Relaxed structures from a DFT study of 2H-WS2 (P63/mmc) with Mn on 4.17% of the W sites (7.7×10²⁰ cm⁻³); bulk layered crystal, periodic array of neutral dopants, at the undoped r2SCAN+rVV10 lattice

They can include metastable forms, forms that only their symmetry keeps from distorting, and reference structures, such as a clean host or a free molecule. Many lattices were held, and may come from another functional.

A doped cell (1 Mn, 48 S and 23 W atoms, net moment 1 μB), relaxed in r2SCAN+rVV10 on the undoped crystal's lattice:
72
Lattice="0 -10.9829 0 -9.5115 -5.4914 0 0 0 -12.4942" pbc="T T T"
S -7.929 -15.557 -10.941
S -6.337 -12.812 -10.941
S -4.755 -10.072 -10.941
S -1.582 -10.065 -10.941
S -7.977 -10.038 -10.877
S -6.345 -7.324 -10.936
S -3.174 -7.32 -10.941
S 0 -7.318 -10.936
S -4.756 -4.58 -10.941
S -1.534 -4.547 -10.877
S 0 -1.889 -10.877
S -3.167 -1.833 -10.936
W -7.919 -11.912 -9.371
W -4.754 -11.899 -9.371
W -1.594 -11.885 -9.371
W -6.325 -9.152 -9.371
W -3.17 -9.152 -9.371
W 0 -9.15 -9.371
W -7.918 -6.393 -9.371
W -4.758 -6.408 -9.371
W -1.593 -6.421 -9.371
W -6.341 -3.661 -9.371
W -3.187 -3.66 -9.371
Mn 0 -3.661 -9.371
S -7.977 -10.038 -7.864
S -1.534 -4.547 -7.864
S 0 -1.889 -7.864
S -7.929 -15.557 -7.8
S -6.337 -12.812 -7.8
S -4.755 -10.072 -7.8
S -1.582 -10.065 -7.8
S -6.345 -7.324 -7.805
S -3.174 -7.32 -7.8
S 0 -7.318 -7.805
S -4.756 -4.58 -7.8
S -3.167 -1.833 -7.805
S -7.926 -11.897 -4.69
S -4.755 -11.898 -4.689
S -6.342 -9.153 -4.69
S -3.17 -9.152 -4.689
S 0 -9.152 -4.689
S -7.927 -6.407 -4.69
S -4.756 -6.407 -4.689
S -1.585 -6.406 -4.69
S -6.341 -3.661 -4.689
S -3.17 -3.662 -4.69
S 0 -3.661 -4.689
S -1.584 -0.916 -4.69
W -6.341 -12.813 -3.124
W -7.927 -10.067 -3.124
W -4.756 -10.067 -3.124
W -1.585 -10.068 -3.124
W -6.342 -7.322 -3.124
W -3.17 -7.322 -3.124
W 0 -7.321 -3.124
W -7.926 -4.577 -3.124
W -4.755 -4.576 -3.124
W -1.585 -4.576 -3.124
W -3.17 -1.831 -3.124
W 0 -1.831 -3.124
S -7.926 -11.897 -1.557
S -4.755 -11.898 -1.558
S -6.342 -9.153 -1.557
S -3.17 -9.152 -1.558
S 0 -9.152 -1.558
S -7.927 -6.407 -1.557
S -4.756 -6.407 -1.558
S -1.585 -6.406 -1.557
S -6.341 -3.661 -1.558
S -3.17 -3.662 -1.557
S 0 -3.661 -1.558
S -1.584 -0.916 -1.557

A doped cell (1 Mn, 48 S and 23 W atoms, net moment 1 μB), relaxed in r2SCAN+rVV10 on the undoped crystal's lattice:
72
Lattice="0 -10.9829 0 -9.5115 -5.4914 0 0 0 -12.4942" pbc="T T T"
S -9.506 -12.841 -10.951
S -6.335 -12.812 -10.946
S -4.761 -10.078 -10.942
S -1.588 -10.065 -10.94
S -8.012 -10.035 -10.864
S -9.506 -7.327 -10.908
S -6.345 -7.337 -10.933
S -3.166 -7.321 -10.946
S -7.913 -4.574 -10.94
S -4.741 -4.587 -10.943
S -1.489 -4.543 -10.864
S -3.156 -1.846 -10.934
W -9.506 -14.651 -9.373
W -7.943 -11.948 -9.373
W -4.751 -11.904 -9.373
W -1.575 -11.884 -9.374
W -6.341 -9.174 -9.373
W -3.179 -9.149 -9.373
Mn -9.507 -9.042 -9.375
W -1.558 -6.457 -9.373
W -7.926 -6.393 -9.373
W -4.75 -6.413 -9.373
W -6.322 -3.658 -9.373
W -3.16 -3.682 -9.374
S -8.014 -10.034 -7.884
S -1.488 -4.543 -7.884
S -9.506 -12.841 -7.795
S -6.335 -12.812 -7.8
S -4.761 -10.078 -7.804
S -1.588 -10.065 -7.806
S -9.507 -7.328 -7.841
S -6.345 -7.337 -7.813
S -3.165 -7.321 -7.8
S -7.913 -4.574 -7.806
S -4.74 -4.587 -7.804
S -3.156 -1.846 -7.813
S -6.341 -14.64 -4.691
S -7.927 -11.893 -4.692
S -4.755 -11.895 -4.691
S -1.585 -11.894 -4.692
S -6.342 -9.15 -4.692
S -3.171 -9.149 -4.691
S 0 -9.149 -4.691
S -7.927 -6.403 -4.692
S -4.756 -6.403 -4.691
S -1.585 -6.402 -4.692
S -3.169 -3.658 -4.692
S 0 -3.656 -4.691
W -7.926 -15.556 -3.125
W -6.341 -12.809 -3.125
W -3.17 -12.811 -3.125
W -7.927 -10.063 -3.125
W -4.756 -10.064 -3.125
W -1.586 -10.064 -3.125
W -6.342 -7.319 -3.125
W -3.17 -7.318 -3.125
W 0 -7.317 -3.125
W -4.755 -4.572 -3.125
W -1.584 -4.572 -3.125
W 0 -1.827 -3.125
S -6.341 -14.64 -1.56
S -7.927 -11.893 -1.559
S -4.755 -11.895 -1.56
S -1.585 -11.894 -1.559
S -6.342 -9.15 -1.558
S -3.171 -9.148 -1.56
S 0 -9.149 -1.56
S -7.927 -6.403 -1.559
S -4.756 -6.403 -1.56
S -1.585 -6.402 -1.559
S -3.169 -3.658 -1.558
S 0 -3.656 -1.559
